According to SOGGA, the (010) face of Sr2Ga2Al (C2/m) (9.2 Å film) has a near-Fermi-level density of states (DOS, window half-width ≈ 0.2 eV) of 0.704 states/eV per atom.

According to SCAN+rVV10, Bi3Se3O (P63/m) (remark: doubtful) has a near-Fermi-level density of states (DOS, window half-width ≈ 0.4 eV) of 0.301 states/eV per atom.

At the r2SCAN meta-GGA level, Ru substituting for Fe in Mn6FeCo (P4/mmm) (1 in 4) (remark: doubtful: it relaxed to a cell whose proportions differ from the given one's by over 8%) shows a near-Fermi-level density of states (DOS, window half-width ≈ 0.4 eV) of 0.553 states/eV per atom, a near-EF spin polarization of -33.39 %, a total spin magnetic moment of the cell of 35.66 Bohr magnetons and a maximum atom-resolved spin moment of 3.851 Bohr magnetons.

At the r2SCAN meta-GGA level, Ag incorporated on the Pt sublattice in K3PtH5 (P4/mbm) (1 in 4) shows a total spin magnetic moment of the cell of 1 Bohr magnetons and a maximum atom-resolved spin moment of 0.208 Bohr magnetons.

According to HISS+SOC, the (11-20) face of MgBiO3 (R-3) (5.6 Å film) has a calculated bandgap of 3.56 eV.

At the DFT (PBEsol) level, a neutral Al monovacancy (next to 6 Al, 2 Cu and 6 Ni) in PtNi4CuAl6 (P4mm) (24-atom cell) shows a near-Fermi-level density of states (DOS, window half-width ≈ 0.4 eV) of 0.439 states/eV per atom.

At the DFT (PBEsol) level, Zn incorporated on the Au sublattice (next to 6 Au and 6 Cu) in Au7Cu2 (P-31m) (1 in 21) shows a near-Fermi-level density of states (DOS, window half-width ≈ 0.4 eV) of 0.298 states/eV per atom.

According to r2SCAN meta-GGA, the (11-20) surface of YZnAsO (R-3m) (9.8 Å film) has a calculated bandgap of 1.32 eV. In experiments on bulk YZnAsO (P4/nmm), the band gap is 1.9 eV (optical).

At the PET-OMat-S (machine-learned potential) level, Nb3MoCo8 (P3m1) shows a K0 of 195 GPa.

According to r2SCAN meta-GGA, Co2Ni3Cu2Al7 (Amm2) has a calculated bandgap of 0.00 eV.

At the r2SCAN+SOC level, the (101) face of La3Ta2N6 (I4/mmm) (4.0 Å film) shows a WF of 2.52 eV.

At the r2SCAN meta-GGA level, the (10-10) surface of Y3Au5 (P-62m) (6.3 Å film) shows a ⟨dNN⟩ of 2.880 Å, a slab thickness d between the centres of the outermost atoms of 4.565 Å and a closest atom–atom distance of 2.826 Å.

At the r2SCAN meta-GGA level, the (001) face of In2Sn (C2/m) (13.0 Å film) shows a surface energy of 0.29 J/m².

At the r2SCAN+SOC level, Ta incorporated on the Ag sublattice in Ti2Ag (I4/mmm) (1 in 9) shows a near-Fermi-level density of states (DOS, window half-width ≈ 0.4 eV) of 0.751 states/eV per atom.

At the r2SCAN meta-GGA level, the (010) face of NaMoO3F (P21/m) (3.7 Å film) shows an ionization energy of 8.37 eV.

At the MACE-MPA-0 (machine-learned potential) level, the (110) surface of YScIrNi (F-43m) (11.6 Å film) shows a surface energy of 1.12 J/m².